formula & space group & functional & volume [A^3/atom] & observed \\
\hline
LiLaP2Se6 & R3, #146 & r²SCAN+D4 & 26.5 & - \\
Bi2FeAlO6 & R3, #146 & PBE & 12.3 & - \\
La2Ni2O5 & P4/mmm, #123 & r²SCAN+U & 12.4 & - \\
Ni2As & Cmc2_1, #36 & r2SCAN & 12.2 & - \\
NbRh2Zn & I4/mmm, #139 & r2SCAN & 14.6 & - \\
Na2FeO3 & P-1, #2 & r²SCAN+U & 10.8 & - \\
HfGeSe & P4/nmm, #129 & r2SCAN & 18.8 & volume = 18.61 Å³/atom (diffraction) \\
BaSn2IF5 & Pmma, #51 & r²SCAN+rVV10 & 19.9 & - \\